Formula & Symmetry & Case & Method & Remark & Result & experiment \\
\hline
MgAu2Sn & Fm-3m & - & mBEEF & - & V/N 18.7 Å^3/atom & - \\
Y3CuZn2Al3 & P-62m & - & HSE & - & theoretical band gap 0.00 eV & - \\
Ni6BSi2 & P-62m & - & HSE & - & theoretical band gap 0.00 eV & - \\
MnCo2Ge & Fm-3m & -1.5% biaxial strain in the (001) plane & r²SCAN & without LO-TO splitting & highest Γ-point phonon frequency 290 cm⁻¹ & - \\
zinc telluride & Pnma & - & r²SCAN & doubtful: it relaxed to a cell whose proportions differ from the given one's by over 8% & V/N 29.6 Å^3/atom & ZnTe (F-43m): volume = 28.08 Å³/atom (diffraction) \\
strontium orthoplumbate & I4/mmm & lattice fixed to that of Sr2GeO4 & HSE & - & theoretical band gap 3.11 eV & unstrained Sr2PbO4 (orthorhombic Pbam): band gap = 1.75 eV (powder, 300 K, UV-Vis diffuse reflectance) \\
perovskite potassium zinc fluoride & Pm-3m & - & evGW0@PBEsol & - & theoretical Eg^dir 9.890 eV & - \\
V4Cr & R-3m & under an applied pressure of 12 GPa & BEEF-vdW & - & electronic DOS in a window of about ±0.2 eV centered on the Fermi energy 1.375 states/eV per atom & - \\
D03 Fe3Ga & Fm-3m & +6.75% shear strain between [001] and [110] & HSE & - & electronic DOS in a window of about ±0.2 eV centered on the Fermi energy 0.322 states/eV per atom & - \\
Zn2SnSe3S & Cm & - & HSE & - & mass density 4.834 g/cm^3; average distance from each atom to its closest neighbor 2.420 Å; lattice parameter a 8.065 Å; b lattice parameter 7.979 Å; c-axis lattice parameter 6.809 Å; conventional-cell β 125.6 ° & - \\
ZrNbSn & I4/mmm & +3% biaxial strain in the (110) plane & MACE-MPA-0 (machine-learned potential) & - & lowest zone-centre optic mode frequency (negative when imaginary) 73.23 cm⁻¹ & - \\
PdNi2Tl & P4/mmm & - & r²SCAN & - & mass density 12.35 g/cm^3; average distance from each atom to its closest neighbor 2.710 Å; lattice parameter a 3.922 Å; c-axis lattice parameter 3.742 Å; average nearest-neighbor distance at the 12-coordinate Tl site 2.731 Å & - \\
Sb4Se4Br3Cl & P3m1 & - & rVV10 & - & orientationally averaged effective hole mass (harmonic average) 0.652 mₑ; shear modulus (VRH average) 14.06 GPa; Young's modulus (Voigt–Reuss–Hill average) 36.02 GPa; elastic constant C11 61.40 GPa; elastic constant C12 20.52 GPa; elastic constant C13 15.76 GPa & - \\
SrMo2Si2C & P4/mmm & - & r²SCAN & - & heat of formation -0.33 eV per atom & - \\
SrSnS3 & Pnma & - & r²SCAN & - & mass density 4.210 g/cm^3; average distance from each atom to its closest neighbor 2.646 Å; lattice parameter a 7.158 Å; b lattice parameter 9.771 Å; c-axis lattice parameter 6.823 Å; average nearest-neighbor distance at the 6-coordinate Sr site 3.035 Å & - \\
Rb2PbZn2S4 & C2/m & - & r²SCAN & - & mean clamped-ion dielectric constant 4.969; direction-averaged n(0) 2.229 & - \\